First-principles data

When Br$_{6}$MgSc$_{2}$ [C2/m] is calculated with HSE06+D3(BJ), the electronic density of states near the Fermi level (within about 0.2 eV) is 0.474 states/eV per atom.
When the (100) surface of TaRh2Zn [I4/mmm] (6.1 Å film) is calculated with HSE, the electronic density of states near the Fermi level (within about 0.2 eV) is 0.824 states/eV per atom.
When CuPd$_{2}$Ta [P4/mmm] is calculated with sX-LDA, the electronic density of states near the Fermi level (within about 0.2 eV) is 0.473 states/eV per atom and the average electron speed at the Fermi level is 6.468 10⁵ m/s.
When the (100) surface of Ti5Pd [Cmmm] (4.4 Å film) is calculated with SG4, the electronic density of states near the Fermi level (within about 0.2 eV) is 2.044 states/eV per atom.
When BaCoNd$_{2}$O$_{5}$ [Immm] is calculated with PBEsol+U, the electronic density of states near the Fermi level (within about 0.2 eV) is 0.198 states/eV per atom, the spin polarization near E$_{F}$ is -46.64 % and the largest local spin magnetic moment μ$_{spin}$ is 2.856 Bohr magnetons. In experiments on it, the ordered moment is 3.08 μB (for Co, 1.5 K, neutron powder diffraction).
We ran HSE on HfMn$_{2}$Ta (110) [P4/mmm] (8.7 Å film) and found that its electronic density of states near the Fermi level (within about 0.2 eV) is 0.367 states/eV per atom, its spin polarization near E$_{F}$ is -52.86 % and its largest local spin magnetic moment μ$_{spin}$ is 3.548 Bohr magnetons.
We ran N12 on ordered Ta$_{0.5}$Nb$_{0.5}$C (11$\bar{2}$0) [R3m] (9.3 Å film) and found that its electronic density of states near the Fermi level (within about 0.2 eV) is 0.346 states/eV per atom.
We ran GAM on Hf$_{3}$Si$_{2}$ (101) [P4/mbm] (8.0 Å film) and found that its electronic density of states near the Fermi level (within about 0.2 eV) is 0.784 states/eV per atom.
We ran LDA on CS$_{2}$Se$_{3}$Y$_{6}$ (100) [C2/m] (9.5 Å film) and found that its electronic density of states near the Fermi level (within about 0.2 eV) is 0.502 states/eV per atom.
When NiPTa (100) [Pnma] (12.1 Å film) is calculated with r2SCAN+rVV10, the electronic density of states near the Fermi level (within about 0.2 eV) is 0.540 states/eV per atom.
We ran r²SCAN on Fe$_{2}$Ge [P$\bar{6}$2m] and found that its electronic density of states near the Fermi level (within about 0.2 eV) is 0.445 states/eV per atom, its spin polarization near E$_{F}$ is -53.67 % and its largest local spin magnetic moment μ$_{spin}$ is 2.666 Bohr magnetons.
When a (110) surface slab of CaLa (about 10 Å thick ({100} on the underlying cubic axes), with Sr for the outermost Ca) is calculated with GGA-PBEsol, the electronic density of states near the Fermi level (within about 0.2 eV) is 1.613 states/eV per atom.
When Au$_{3}$Sb$_{2}$ (0001) [P$\bar{3}$m1] (8.2 Å film) is calculated with GGA-PBEsol, the electronic density of states near the Fermi level (within about 0.2 eV) is 0.440 states/eV per atom.
We ran OFR2 on NpAs (neptunium monoarsenide) [Fm$\bar{3}$m] and found that its electronic density of states near the Fermi level (within about 0.2 eV) is 1.863 states/eV per atom, its average electron speed at the Fermi level is 1.079 10⁵ m/s, its spin polarization near E$_{F}$ is 84.92 % and its largest local spin magnetic moment μ$_{spin}$ is 3.602 Bohr magnetons. Experiment gives it an ordered moment of 2.5 μB (for Np, 4.2 K).
When MoPd$_{2}$ (11$\bar{2}$0) [R$\bar{3}$m] (11.0 Å film) is calculated with GGA-PBEsol, the electronic density of states near the Fermi level (within about 0.2 eV) is 0.955 states/eV per atom.
When In$_{2}$Mg (010) [Cm] (10.0 Å film) is calculated with WC (remark: doubtful), the electronic density of states near the Fermi level (within about 0.2 eV) is 0.398 states/eV per atom.